When rhombohedral LiSc2BiO6 (space group No. 146) (R3 chemical order, 75% hetero-pairs) is calculated with DFT-r2SCAN, the cell volume per atom is 12.0 Å3/atom.

We ran DFT (LDA) on RbBrI6 (space group R-3m) and found that its cell volume per atom is 41.8 Å3/atom.

When orthorhombic SbNS2Cl6 (space group No. 71) is calculated with r2SCAN+D3(BJ), the cell volume per atom is 25.3 Å3/atom. Experiment gives SbNS2Cl6 (Immm) a volume of 26.22 Å³/atom (diffraction).

When rhombohedral In5Ga3N4As4 (space group No. 160) is calculated with DFT-PBEsol, the cell volume per atom is 19.5 Å3/atom.

We ran DFT-PBEsol on tetragonal UFe4Si4 (space group No. 87) (remark: not the ground state) and found that its cell volume per atom is 13.1 Å3/atom.

When rhombohedral Ta5W3 (space group No. 155) is calculated with DFT-PBEsol, the cell volume per atom is 17.2 Å3/atom.

When hexagonal V3Al (space group No. 194) is calculated with r2SCAN+rVV10, the cell volume per atom is 13.8 Å3/atom.

When monoclinic SnF4 (space group No. 15) is calculated with PET-OMAD-S+D3(BJ) (machine-learned potential), the cell volume per atom is 11.7 Å3/atom. Experiment gives SnF4 (I4/mmm) a volume of 13.01 Å³/atom (diffraction).

When PtCo3 (space group Pm-3m) (-1.6% biaxial strain in the (110) plane) is calculated with DFT-PBEsol, the cell volume per atom is 11.5 Å3/atom.

We ran MACE-MPA-0 (machine-learned potential) on Pu2O3 (space group P-3m1) and found that its cell volume per atom is 14.8 Å3/atom. Experimentally, Pu2O3 (P-3m1) has a volume of 15.10 Å³/atom (diffraction).

When trigonal BeHg5S4Te2 (space group No. 156) is calculated with DFT-r2SCAN (remark: doubtful), the cell volume per atom is 27.0 Å3/atom.

When rhombohedral Ru2Te3 (space group No. 148) is calculated with DFT-PBEsol, the cell volume per atom is 21.9 Å3/atom.

We ran PET-OMat-S (machine-learned potential) on orthorhombic Ti3Pt2NiSi3 (space group No. 44) and found that its cell volume per atom is 16.2 Å3/atom.

We ran DFT-PBEsol on orthorhombic Nb11Ru (space group No. 71) (uniaxial strain ε = +1.5% along [010]) and found that its cell volume per atom is 17.1 Å3/atom.

When PdSe2 (space group P21/c) (-3% biaxial strain in the (010) plane) is calculated with optPBE-vdW, the cell volume per atom is 22.3 Å3/atom. When unstrained PdSe2 (Pbca) is measured, the volume is 21.20 Å³/atom (diffraction).

When hexagonal HfCuIn (space group No. 189) (+0.5% (0001) biaxial strain) is calculated with PET-OMat-S (machine-learned potential), the cell volume per atom is 18.4 Å3/atom.